Simulation summary

Formula	Symmetry	Case	Functional	Remark	Result	experiment
cubic Laves phase Fe2Lu	-	magnetic ordering: ferromagnetic	DFT-PBE	-	total magnetic moment per atom 1.03 μ_B/atom	Fe2Lu (Fd-3m): saturation moment per atom 1 μB (upper end of the range 2.85-3.00 quoted from two earlier measurements)
SrPbF2I2	R-3m, No. 166	-	PET-MAD-S 1.6+D3(BJ) (machine-learned potential)	-	lowest optical phonon frequency at Γ (imaginary shown as negative) 11.94 cm^-1	-
Ba3B2As4	P212121	-1% biaxial strain in the (010) plane	DFT-PBEsol	-	volume per atom 29.8 Å3/atom	-
Al2O3	Pna21	-2% biaxial strain in the (001) plane	rigid-ion Morse (force field)	-	volume per atom 8.5 Å3/atom	unstrained Al2O3 (Pna21): volume 9.03 Å³/atom (diffraction)
HfW2Si6	C2/m, No. 12	-	DFT (LDA)	-	theoretical bandgap 0.00 eV	-
Ni8CoFe2Mn	Pmm2, No. 25	-	DFT (LDA)	-	density of states within about 0.4 eV of the Fermi energy 0.915 states/eV per atom; spin polarization around the Fermi energy -35.36 %; largest atomic spin magnetic moment 3.067 μB	-
Mg4CBr4	I4/mmm	at 3 GPa	DFT-PBE	-	volume per atom 19.2 Å3/atom	-
TaCu	P-6m2	-	EAM (force field)	without LO-TO splitting	highest-frequency Γ mode without LO–TO splitting 238 cm^-1	-
ZnPbS2	R-3m, No. 166	-	PBE+SOC	-	volume per atom 21.7 Å3/atom	-
GaGeTe (gallium germanium telluride)	-	2D form	DFT (LDA)	-	theoretical E_g^dir 1.099 eV	-
CdMnS2	Cm	+0.8% uniaxial strain along [100]	DFT-PBEsol	-	cell parameter a 7.007 angstrom; b 12.01 angstrom; length of lattice vector c 6.530 angstrom; ρ 4.198 g/cm3; average nearest-neighbour interatomic distance 2.420 angstrom; shortest Cd–neighbor distance in the first coordination shell 2.524 angstrom	-
MoMnP2Br2	P-6m2	on the lattice of MoReP2Br2	DFT (LDA)	-	density of states within about 0.2 eV of the Fermi energy 0.935 states/eV per atom; spin polarization around the Fermi energy 2.48 %; largest atomic spin magnetic moment 0.225 μB	-